Computed values

Crystal & Symmetry & System & experimental value & Theory & Electron work function [eV] \\
\hline
monoclinic MnCoSi2 & P2_1, no. 4 & (201) surface & - & r²SCAN & 4.4 \\
Au3Ga4Al2 & Immm & (101) surface & - & r²SCAN & 4.4 \\
orthorhombic VFe2B4 & Immm, no. 71 & (010) surface & - & r²SCAN & 4.2 \\
BaSbSeS2 & P21/c & (100) surface & - & r2SCAN+rVV10 & 3.7 \\
tetragonal TiMo2Mn2Ru4Zn2Sb & I4/mmm, no. 139 & (001) surface & - & r²SCAN & 4.1 \\
tetragonal Ti2NbSn & P4_2/mmc, no. 131 & (201) surface & - & r²SCAN & 4.1 \\
TiCrMnC & P4/nmm & (001) surface & - & r²SCAN & 4.2 \\
D019 WCo3 & P63/mmc & (10-10) surface & - & r²SCAN & 4.7 \\
VCo4 & I4/m & (121) surface & - & r²SCAN & 4.8 \\
cubic VCo & Pm-3m, no. 221 & (221) surface & - & r2SCAN+rVV10 & 4.1 \\
cubic NbFeBe4 & F-43m, no. 216 & (100) surface & - & r²SCAN & 3.7 \\
CaZr2CN2 & P-3m1 & (01-13) surface & - & r²SCAN & 2.5 \\
tetragonal VW4Si3 & I4/mcm, no. 140 & (101) surface & - & r²SCAN & 4.5 \\
MnP-type IrSi & - & (011) surface & IrSi (Pnma): work function 5.08 eV (photoemission in UHV) & r²SCAN & 4.8 \\
rhombohedral Ta2Nb6Ge & R-3, no. 148 & (10-10) surface & - & r²SCAN & 4.4 \\
tetragonal Mn4Si2B & I4/mmm, no. 139 & (001) surface & - & r²SCAN & 4.1 \\
orthorhombic Hg2PoTe & Cmmm, no. 65 & (010) surface & - & r2SCAN+rVV10 & 4.9 \\
NbWFe4 & P63mc & (10-10) surface & - & PBEsol & 4.4 \\
orthorhombic CrMnFeC & Pna2_1, no. 33 & (010) surface & - & r²SCAN & 4.4 \\
Ti2Co2In & P4/mbm & (100) surface & - & r²SCAN & 3.9 \\
tetragonal Ba4MgAgSi2 & I4/mcm, no. 140 & (211) surface & - & r²SCAN & 2.0 \\
tetragonal LaMnSbTe & P4/nmm, no. 129 & (201) surface & - & r2SCAN+rVV10 & 4.2 \\
orthorhombic Na2ZnSn & Cmcm, no. 63 & (110) surface & - & r²SCAN & 3.0 \\
Ca6Mg3Al & P21/m & (001) surface & - & r²SCAN & 3.0 \\
monoclinic Fe7Co3Al10 & P2/m, no. 10 & (11-4) surface & - & PBEsol & 4.7 \\
rhombohedral Ti4Mo2Fe7 & R-3m, no. 166 & (10-17) surface & - & r²SCAN & 3.8 \\
L21 Rh2MnGe & - & (331) surface & - & r²SCAN & 4.4 \\
orthorhombic NiRuCuZn3 & Amm2, no. 38 & (010) surface, NM calculation & - & r²SCAN & 4.5 \\
LiFe4N4 & P-4 & (100) surface & - & r²SCAN & 3.6 \\
NiPd2Zn & P4/mmm & (111) surface & - & r²SCAN & 4.6 \\
orthorhombic Zr3O & Cmc2_1, no. 36 & (190) surface & - & PBEsol & 3.1 \\
NaCrTe2 & P63/mmc & (10-12) surface & - & r²SCAN & 4.5 \\